DFT results

SrCuOF in P4/nmm was studied in r2SCAN+D3(BJ), where its volume equals 13.3 Å³ per atom.
Within DFT-LDA, FeSnAl in I4mm, no. 107 (constrained to the FeGaAl lattice) is found to have a magnetic moment of 0.16 μB per atom.
Ti₃Mo₂Al in P4/mmm, no. 123 (under an applied pressure of 8 GPa) was studied in GGA-PBEsol, where its volume equals 14.9 Å³ per atom.
Within GGA-PBEsol, Li₂SnP₂ in P3̄m1, no. 164 is found to have a calculated band gap of 0.00 eV.
Sc₄IrAg₂Zn in R3̄m, no. 166 was studied in GGA-PBEsol, where its volume equals 18.2 Å³ per atom.
Co₅Pt₂PdNi₂ in P4/mmm, no. 123 was studied in r²SCAN, where its density of states within about 0.2 eV of the Fermi level equals 1.001 states/eV per atom, its spin polarisation near the Fermi level equals -71.76 % and its largest spin moment on one atom equals 2.082 μB.
Within r2SCAN+D3(BJ)-ATM, C₆H₄Br₂O₂Se in Pc, no. 7 (under an applied pressure of 1.5 GPa) is found to have a volume of 12.6 Å³ per atom. When C6H4Br2O2Se (Pc) at ambient pressure is measured, the volume is 13.96 Å³/atom (120 K, diffraction).
Within PBEsol+DMFT, FeCo₂B in Pnma, no. 62 (under biaxial strain of +0.5% in the (100) plane) is found to have a largest lasting moment of a d shell in the paramagnet of 1.559 μB, a largest instantaneous moment of a d shell of 2.231 μB and a mass enhancement of the quasiparticles of 2.472.
Within r²SCAN, Sn₂Ge₃O₈ in C2/m, no. 12 is found to have a calculated smallest direct gap of 3.975 eV.
TaMn₄Au in F4̄3m, no. 216 was studied in HSE, where its magnetic moment equals 2.31 μB per atom.
CsCuAs in C2/m was studied in GGA-PBEsol, where its volume equals 30.0 Å³ per atom.
YScAu₂Cd₂ in P4/mmm, no. 123 (under biaxial strain of +3% in the (110) plane) was studied in SevenNet-0 (machine-learned potential), where its volume equals 22.2 Å³ per atom.
LiCuAg2Cl4 in Pmm2 was studied in GGA-PBEsol, where its density equals 4.018 g/cm³ and its mean distance to the nearest neighbour equals 2.370 Å.
Li₂Al in Cmcm, no. 63 was studied in GGA-PBEsol, where its formation energy equals -0.10 eV per atom.
ScAlBr₆ in Fm3̄m, no. 225 was studied in GGA-PBEsol, where its electron effective mass equals 0.49 electron masses.
Within PBE0@PBE, Hg3Mg5S7Se in P3m1 (-1% biaxial strain in the (0001) plane) is found to have a calculated smallest direct gap of 2.195 eV.
Within GGA-PBEsol, ZrTl6 in Fm-3m is found to have a formation energy of 0.06 eV per atom.
C18H10F2N2O4 in P-1 was studied in optB88-vdW, where its calculated band gap equals 0.00 eV.
rock salt BaO was studied in HSE, where its volume equals 21.1 Å³ per atom.
ordered Mo₀.₅W₀.₅N in P6̄m2, no. 187 (under an applied pressure of 10 GPa) was studied in r2SCAN-L, where its density of states within about 0.4 eV of the Fermi level equals 0.556 states/eV per atom.
wolframite-type MgWO₄ (under biaxial strain of +1% in the (001) plane) was studied in r2SCAN+rVV10, where its volume equals 11.0 Å³ per atom. As measured, unstrained MgWO4 (P2/c) has a volume of 11.00 Å³/atom (diffraction).
Within GW (G0W0@r2SCAN), ordered Mg₀.₅Zn₁.₅PbTe₃ in P3m1, no. 156 (constrained to the MgHg₂Zn₃Te₆ lattice) is found to have a calculated smallest direct gap of 1.480 eV.
Within GGA-PBEsol, YGaSe3 in Pnma is found to have an electron effective mass of 0.48 electron masses.
Within HSE06+D3(BJ), C₁₀H₈As₃O₆V in C2, no. 5 (remark: doubtful) is found to have a hole mass (harmonic mean over directions) of 4.209 m_e.
SrCaHf2O6 in Pmn21 was studied in r²SCAN, where its density equals 7.354 g/cm³ and its lattice constant c equals 5.660 Å.
Ba2Sc2O5 in C2/m (on the lattice of Sr2Sc2O5) was studied in DFT-LDA (remark: doubtful), where its hole mass (harmonic mean over directions) equals 1.536 m_e.
Cs₂MgPb in Cmcm, no. 63 was studied in B3LYP, where its calculated smallest direct gap equals 0.856 eV.
ordered MgSe₀.₁₂₅Te₀.₈₇₅ in Pmm2, no. 25 (+4.5% axial strain in the [010] direction) was studied in r²SCAN, where its electron effective mass equals 0.23 electron masses.
Li2PtIn in F-43m was studied in vdW-DF-cx, where its formation energy equals -0.51 eV per atom.
ordered NaIn₀.₅Al₀.₅Se₂ in I4̄, no. 82 was studied in OFR2, where its hole mass (harmonic mean over directions) equals 0.618 m_e.
Within rev-vdW-DF2+U, Pu₃Si₂ in P4/mbm, no. 127 is found to have a magnetic moment of 3.21 μB per atom.
Sc₂SSe₂ in C2/m, no. 12 was studied in PET-MAD-S 1.6 (machine-learned potential), where its volume equals 23.2 Å³ per atom.